DFT results

* NbW3MoC5 in P3m1: r2SCAN meta-GGA resistivity from phonons at 300 K (in the basal plane) 20.15 μΩ cm, resistivity from phonons at 300 K (along c) 68.40 μΩ cm, electron-phonon coupling constant λ 0.322, electrons' mean free path at 300 K 9.021 nm
* In₃CuSr in I4mm, at the lattice parameters of LaCuIn₃: GGA-PBEsol resistivity from phonons at 300 K (in the basal plane) 10.26 μΩ cm, resistivity from phonons at 300 K (along c) 11.26 μΩ cm, electron-phonon coupling constant λ 0.331, electrons' mean free path at 300 K 13.05 nm
* PtIr₃ in P4/mmm: r2SCAN meta-GGA resistivity from phonons at 300 K (in the basal plane) 7.618 μΩ cm, resistivity from phonons at 300 K (along c) 9.528 μΩ cm, electron-phonon coupling constant λ 0.428, electrons' mean free path at 300 K 6.486 nm
* MgPd₂Zr in P6₃/mmc: r2SCAN meta-GGA resistivity from phonons at 300 K (in the basal plane) 29.86 μΩ cm, resistivity from phonons at 300 K (along c) 20.96 μΩ cm, electron-phonon coupling constant λ 0.391, electrons' mean free path at 300 K 5.665 nm
* Y2ZrZn in P4mm: GGA-PBEsol (remark: doubtful) resistivity from phonons at 300 K (in the basal plane) 100.1 μΩ cm, resistivity from phonons at 300 K (along c) 160.9 μΩ cm, electron-phonon coupling constant λ 1.069, electrons' mean free path at 300 K 1.331 nm
* Co₂LaB₂ in I4/mmm, 3 GPa: r2SCAN meta-GGA resistivity from phonons at 300 K (in the basal plane) 25.07 μΩ cm, resistivity from phonons at 300 K (along c) 17.15 μΩ cm, electron-phonon coupling constant λ 0.333, electrons' mean free path at 300 K 7.278 nm [experiment: Co2LaB2 (I4/mmm) at ambient pressure: resistivity = 70 μΩ cm (polycrystal, 300 K, DC four-probe)]
* Al₅Ni₄Ru in P4/mmm: r2SCAN meta-GGA resistivity from phonons at 300 K (in the basal plane) 8.793 μΩ cm, resistivity from phonons at 300 K (along c) 13.01 μΩ cm, electron-phonon coupling constant λ 0.248, electrons' mean free path at 300 K 13.18 nm
* Ti2NbSi2 in P4/mbm: r2SCAN meta-GGA resistivity from phonons at 300 K (in the basal plane) 21.72 μΩ cm, resistivity from phonons at 300 K (along c) 15.21 μΩ cm, electron-phonon coupling constant λ 0.230, electrons' mean free path at 300 K 9.608 nm
* LaGaAl in P-6m2: r2SCAN meta-GGA resistivity from phonons at 300 K (in the basal plane) 36.16 μΩ cm, resistivity from phonons at 300 K (along c) 66.31 μΩ cm, electron-phonon coupling constant λ 0.526, electrons' mean free path at 300 K 4.668 nm
* ruthenium dioxide in P4₂/mnm: r2SCAN meta-GGA resistivity from phonons at 300 K (in the basal plane) 30.30 μΩ cm, resistivity from phonons at 300 K (along c) 36.25 μΩ cm, electron-phonon coupling constant λ 0.631, electrons' mean free path at 300 K 5.471 nm [experiment: resistivity = 40 μΩ cm (298 K), resistivity = 36 μΩ cm (along c, 295 K, AC four-probe)]
* CuIr₂Mo in P4/mmm: r2SCAN meta-GGA resistivity from phonons at 300 K (in the basal plane) 13.55 μΩ cm, resistivity from phonons at 300 K (along c) 19.64 μΩ cm, electron-phonon coupling constant λ 0.689, electrons' mean free path at 300 K 4.196 nm
* GaZr₂C in R3m: GGA-PBEsol (remark: doubtful: the cell's symmetry or starting geometry may have kept it from a lower structure) resistivity from phonons at 300 K (in the basal plane) 20.54 μΩ cm, resistivity from phonons at 300 K (along c) 120.0 μΩ cm, electron-phonon coupling constant λ 0.414, electrons' mean free path at 300 K 7.176 nm